Calculated properties

Formula & Space group & Case & measured & Method & Result \\
\hline
tetragonal CaTiO3 & I4/mcm & +2.4% uniaxial strain along [100] & unstrained CaTiO3 (I4/mcm): a = 5.498, c = 7.783 Å (298 K, diffraction); unstrained CaTiO3 (orthorhombic, Pnma): density 4.1 g/cm³ & HSE & unit-cell edge length c 7.710 angstrom; density ρ 3.998 g/cc; mean NN distance 2.040 angstrom; smallest first-neighbour distance of calcium 2.445 angstrom; distance from Ca to its farthest first-shell neighbor 2.745 angstrom; mean ε$_{trans}$ -0.539 % \\
BaEuIrZn6 & P3m1 & - & - & GGA-PBEsol & electronic density of states near the Fermi level (within about 0.2 eV) 0.682 states/eV per atom; spin polarization ratio near the Fermi energy 28.47 %; maximum atom-resolved spin moment 6.751 μB \\